| Compound | Space group | Case | Method | Result | lab value |
|---|---|---|---|---|---|
| CuRhLa₂ | P2₁/m | - | DFT-r2SCAN | bulk modulus 62 GPa | - |
| AgSrTeF | P4/nmm | - | AFQMC on cohesion (with the RPA's size correction) | cohesive energy by AFQMC 4.06 eV per atom; share of the cohesive energy that comes from correlation 34 % | - |
| rock-salt ThSe | - | - | DFT-r2SCAN | density 9.84 g/cm³; cohesive energy 5.95 eV/atom; states at Fermi level 0.718 per eV per atom | density 10.16 g/cm³ (NaCl type, X-ray density, X-ray diffraction) |
| HfSi₂O₆ | C2/c | - | TASK | calculated excess of the least direct gap over the band gap in TASK 0.12 eV | - |
| ZnK₂Te₂ | Ibam | - | DD-r2SCANH with spin-orbit coupling | calculated band gap 3.3 eV | band gap 3.0 eV (powder, optical) |
| V5P2N | Pbam | - | DFT-r2SCAN | volume 11 Å³ per atom | - |
| HfPS | C2/m | - | DFT-HSE06 | density 7.72 g/cm³; energy above competing phases 118 meV/atom | - |
| K2NiF4-type PbBa₂O₄ | - | - | r2SCAN+rVV10 | volume 18 Å³ per atom | volume 17.44 Å³/atom (diffraction) |
| FeScY₂Ge₃ | C2/m | - | DFT-r2SCAN | formation energy -0.8 eV per atom | - |
| In₂Ti₅Sb | I4/mcm | - | r2SCAN+rVV10 | volume 19 Å³ per atom | - |
| Ba2Ir5B4 | Fmmm | (010) surface | DFT-r2SCAN | surface energy 1.1 J/m² | - |
| Sc2Ni3Ge5 | Cmc21 | - | DFT-r2SCAN | density 6.91 g/cm³; energy above competing phases 55 meV/atom; cohesive energy 4.66 eV/atom; states at Fermi level 0.34 per eV per atom | - |
| GaFeMgO₄ | P4₁22 | - | r2SCAN+U | largest atomic moment 4.00 μB; magnetisation 0.00 T; lead of parallel spins over the best other order -8 meV per magnetic atom | - |
| AlInSeS₂ | Cmc2₁ | - | HSE06+D3 | calculated least direct gap 2.77 eV; density 4.23 g/cm³; energy above competing phases 47 meV/atom | - |
| NaTeF5 | Pnma | - | diffusion Monte Carlo on cohesion (with LDA's fixed nodes, against r2SCAN+rVV10) | correction by diffusion Monte Carlo to the cohesive energy -0.20 eV per atom | - |
| Mg2ZnP2 | P3m1 | (10-11) surface | DFT-r2SCAN | surface energy 0.6 J/m² | - |
| Cd3Zn2TeSe4 | Imm2 | - | HSE06+D3 | bulk modulus in HSE06 57 GPa; shear modulus in HSE06 19 GPa; Young's modulus in HSE06 52 GPa; mean sound speed 2.063 km/s; shear modulus of the softest plane and direction 11.0 GPa | - |
| α-quartz SiO₂ | - | - | diffusion Monte Carlo on cohesion (with LDA's fixed nodes, against r2SCAN+rVV10) | correction by diffusion Monte Carlo to the cohesive energy -0.06 eV per atom | - |
| AlAu₂Sc | Fm3̄m | - | a learned potential, quasi-harmonic to first order, on a structure that the potential relaxed and DFT didn't | mean linear thermal expansion at 300 K by a learned potential 15.8 10⁻⁶/K; mean linear thermal expansion from 300 to 1000 K by a learned potential 16.3 10⁻⁶/K; mean Grüneisen parameter at 300 K by a learned potential 2.76; thermal pressure coefficient at 300 K by a learned potential 6.31 MPa/K; thermal expansion along a at 300 K by a learned potential 15.8 10⁻⁶/K; thermal expansion along b at 300 K by a learned potential 15.8 10⁻⁶/K | - |
| Ni₄Ti₃As₄ | Immm | - | DFT-r2SCAN | formation energy -0.7 eV per atom | - |
| GaMnFe₂ (100) | I4/mmm | - | DFT-r2SCAN | work function 4.0 eV | - |
| Al₂Zn₃Te₆ | C2 | - | r2SCAN+rVV10 | bulk modulus 41 GPa | - |
| Zr4Ir | I4/m | - | DFT-r2SCAN | magnetic moment 0.0 μB per atom | - |
| orthorhombic SiSe₂ | - | - | diffusion Monte Carlo on cohesion (with LDA's fixed nodes, against r2SCAN+rVV10) | correction by diffusion Monte Carlo to the cohesive energy -0.10 eV per atom | - |